According to GGA-PBEsol, ordered Mg0.25Zn0.75S0.5Se0.5 [P3m1, No. 156] has a cell volume per atom of 21.6 Å³/atom. At the r²SCAN level, hafnium oxide (HfO2) [Pbca, No. 61] shows a cell volume per atom of 13.0 Å³/atom. As measured, HfO2 (Pbca) has a volume of 11.04 Å³/atom (diffraction). At the SG4 level, Pb3Sn2HgTe6 [C2/m] shows a cell volume per atom of 31.1 Å³/atom. At the r²SCAN level, AgTl2AlF6 [Fm-3m, No. 225] shows a cell volume per atom of 15.3 Å³/atom. According to GGA-PBEsol, Sr3TaN3 [Cmcm, No. 63] has a cell volume per atom of 19.6 Å³/atom. At the HSE level, TiRu2CN2 [Cm, No. 8] (remark: doubtful: it relaxed to a cell whose proportions differ from the given one's by over 8%) shows a cell volume per atom of 10.1 Å³/atom. According to rev-vdW-DF2, WSTe [R3m, No. 160] (+1% biaxial strain in the (0001) plane) has a cell volume per atom of 22.5 Å³/atom. According to r²SCAN, KZn2BO3Cl2 [R32, No. 155] (-0.75% biaxial strain in the (0001) plane) has a cell volume per atom of 20.6 Å³/atom. At the r²SCAN level, Li4In3Ga [P4/mmm] shows a cell volume per atom of 18.2 Å³/atom. At the r²SCAN level, ordered YHf1.5Ti0.5Ir2 [C222, No. 21] shows a cell volume per atom of 21.1 Å³/atom. According to EAM (force field), hcp titanium has a cell volume per atom of 17.7 Å³/atom. Experimentally, Ti (P63/mmc) has a volume of 17.66 Å³/atom (diffraction). At the PBEsol+U level, SrLaIr4 [F-43m, No. 216] shows a cell volume per atom of 18.6 Å³/atom. According to HSE, Li2PbGeSe4 [I-42m] has a cell volume per atom of 23.9 Å³/atom. At the r²SCAN level, ordered In0.6Al0.4As0.2Sb0.8 [R3m, No. 160] shows a cell volume per atom of 31.4 Å³/atom. According to GGA-PBEsol, ordered Ga0.25Al0.75As [Pm, No. 6] has a cell volume per atom of 22.9 Å³/atom. At the HISS level, MnPtF6 [R-3, No. 148] (+1% uniaxial strain along [11-20]) shows a cell volume per atom of 14.4 Å³/atom. Experimentally, unstrained MnPtF6 (R-3) has a volume of 13.30 Å³/atom (diffraction).